First-principles data

Formula & Symmetry & System & lab value & Functional & Result \\
\hline
aluminum cadmium indium oxide (AlCd$_2$InO$_5$) & #194 & - & - & mBJ & electron band mass 0.31 m_e \\
Ca-Fe-Cd compound Ca$_5$Fe$_2$Cd & #140 & - & - & PBE & volume 29.2 A^3/atom \\
niobium oxide (Nb$_2$O$_5$) & #25 & -0.8% biaxial strain in the (010) plane & unstrained Nb2O5 (C2/c): volume = 11.91 Å³/atom (diffraction) & PBEsol & volume 12.2 A^3/atom \\
rock-salt ZnO & Fm-3m & +2% biaxial strain in the (111) plane & - & PBE & strain energy per atom 6.986 meV atom⁻¹; ⟨σ$_∥$⟩ (tension positive) 5.588 GPa \\